Formula & Symmetry & System & expt. & Method & Remark & Result \\
\hline
BiCs3CuRb2Sb & R3m, #160 & - & - & evGW@r2SCAN & - & calculated smallest valence-to-conduction band gap at the same k-point 2.060 eV \\
Hg2Cd4S3Se3 & P3m1 & at 1 GPa & - & SCAN0 & - & calculated smallest valence-to-conduction band gap at the same k-point 1.767 eV \\
Cl4H2Sn2 & P21/c, #14 & under 2 GPa & - & DD-RSH-CAM & - & calculated smallest valence-to-conduction band gap at the same k-point 5.326 eV \\
AsPSnZn & I212121, #24 & under uniaxial strain of +1.2% in the [100] direction & - & M06-SX & - & calculated smallest valence-to-conduction band gap at the same k-point 1.262 eV \\
ordered Mg0.25Cd0.25Hg0.5S & P3m1, #156 & in the unit cell of MgCdHg2Se4 & - & GGA-PBEsol & doubtful: the gap is so narrow that the bands may be crossed or inverted & calculated smallest valence-to-conduction band gap at the same k-point 0.031 eV \\
AlAuS2 & P42/m, #84 & - & - & HSE & - & calculated smallest valence-to-conduction band gap at the same k-point 4.789 eV; Hill-averaged shear modulus GH 6.04 GPa; VRH Young's modulus 14.45 GPa; elastic constant C11 13.43 GPa; elastic constant C12 -3.78 GPa; elastic constant C13 4.69 GPa \\
MgSe4Y2 & I-4, #82 & - & - & r²SCAN & - & calculated smallest valence-to-conduction band gap at the same k-point 2.902 eV \\
ordered CdSe0.125Te0.875 & R3m, #160 & - & - & HSE & - & calculated smallest valence-to-conduction band gap at the same k-point 1.275 eV \\
ordered Rb2Zn0.5Cd0.5Ge0.5Sn0.5 & Cm, #8 & in the unit cell of Rb4ZnCdPbSn & - & r2SCANh & - & calculated smallest valence-to-conduction band gap at the same k-point 0.972 eV \\
Au2HgS3SeSi & Cm, #8 & in the unit cell of Ag2HgSiS3Se & - & M11 & doubtful & calculated smallest valence-to-conduction band gap at the same k-point 5.537 eV \\
ordered Ga0.8Al0.2As0.2P0.8 & Imm2, #44 & applied [100]–[010] shear of +2.25% & - & rSCAN & - & calculated smallest valence-to-conduction band gap at the same k-point 1.686 eV \\
hexagonal BN & - & under uniaxial strain of -1.2% in the [1-100] direction & BN (hexagonal (layered), P63/mmc): smallest direct gap = 6.42 eV (film, 300 K, photocurrent excitation spectroscopy) & HSE06@PBE & - & calculated smallest valence-to-conduction band gap at the same k-point 4.886 eV \\
Cd6HgS3Te4 & R3m, #160 & - & - & HSE & - & calculated smallest valence-to-conduction band gap at the same k-point 0.497 eV \\
Sr3Mg3SeTeS4 & C2 & - & - & DSH & - & calculated smallest valence-to-conduction band gap at the same k-point 3.359 eV \\
K4NiPtSe4 & Cm, #8 & - & - & evGW0@PBEsol & - & calculated smallest valence-to-conduction band gap at the same k-point 1.922 eV \\
ordered ZrSnS2.5Se1.5 & P3m1, #156 & - & - & r2SCAN+D3(BJ) & - & calculated smallest valence-to-conduction band gap at the same k-point 1.559 eV \\
ordered In0.6Ga0.4Sb & I-4m2, #119 & - & - & HSE & - & calculated smallest valence-to-conduction band gap at the same k-point 0.276 eV \\
NaScBi2O6 & R3 & - & - & HSE & - & calculated smallest valence-to-conduction band gap at the same k-point 1.917 eV \\
GeMgO3 & P21/m, #11 & under 3 GPa & GeMgO3 (Pbca) at ambient pressure: optical gap = 5.68 eV (polycrystal, 295 K, diffuse reflectance) & DD-RSH-CAM & - & calculated smallest valence-to-conduction band gap at the same k-point 7.498 eV \\
antifluorite CMg2 & - & under uniaxial strain of +1% in the [111] direction & - & M06-HF & - & calculated smallest valence-to-conduction band gap at the same k-point 6.137 eV \\
C6H4ClNO & P21, #4 & - & - & mTASK & - & calculated smallest valence-to-conduction band gap at the same k-point 1.454 eV \\
S3Y2 & Ia-3, #206 & - & S3Y2 (monoclinic, P21/m): band gap = 2.58 eV & HSE & - & calculated smallest valence-to-conduction band gap at the same k-point 3.182 eV \\
C5H11NO2 & P21/c & at 6 GPa & - & DD-PBE0 & - & calculated smallest valence-to-conduction band gap at the same k-point 9.334 eV \\
BeHgZn2Se4 & R3m & on the lattice of BeHgZn2S4 & - & HSE & - & calculated smallest valence-to-conduction band gap at the same k-point 1.858 eV \\